Simulation summary

| Crystal | Space group | Functional | Remark | Volume per atom [Å³ per atom] | experiment |
|---|---|---|---|---|---|
| AgP3O8 | C2/m | PBEsol | - | 12.3 | - |
| Ta3Sn | Pm-3n | HSE06 | - | 18.5 | volume 18.36 Å³/atom (diffraction) |
| LiZnCdGaSe4 | #82 | r2SCAN | - | 24.5 | - |
| Ba3IrO7 | #127 | r2SCAN | - | 15.8 | - |
| CuTiGe | I4/mmm | LDA | - | 13.8 | - |
| RbLi2Br3 | #71 | PBEsol | - | 26.7 | - |
| IrBiO4 | #14 | MACE-MPA-0 (machine-learned potential) | - | 13.1 | - |
| Pd2Cu2Sn | #12 | PET-MAD-S 1.6 (machine-learned potential) | - | 14.8 | - |
| KSrSb | #194 | r2SCAN | - | 35.3 | - |
| Co2Rh4Ni5 | P-1 | r2SCAN | doubtful | 12.0 | - |
| RhIr2Te6 | C2/m | PBEsol | - | 23.5 | - |
| SbBO3 | #2 | PET-OMat-S+D3(BJ) (machine-learned potential) | - | 13.7 | - |